Formula	Space group	Method	Formation energy from the elements [eV atom⁻¹]	measured
Ti2PoO6	C2	r2SCANh	-2.59	-
Ga4O11As2	P1	r2SCAN+D4	-1.74	-
Ta6Si2O11	P-3m1	r²SCAN	-2.51	-
spinel silicon nitride	-	r2SCAN+rVV10	-1.21	formation enthalpy -776 kJ/mol (powder, oxide melt drop solution calorimetry)
tetragonal palladium oxide	P42/mmc	HSE06	-0.55	formation enthalpy -119 kJ/mol, or -0.617 eV/atom (tetragonal)
calcium copper tantalum nitride Ca2CuTa3N6	R-3m	r2SCAN+rVV10	-1.25	-
BaTeF6	R-3	r2SCAN+rVV10	-2.98	-
strontium lanthanum selenide SrLaSe2	P4/mmm	r2SCAN+rVV10	-2.29	-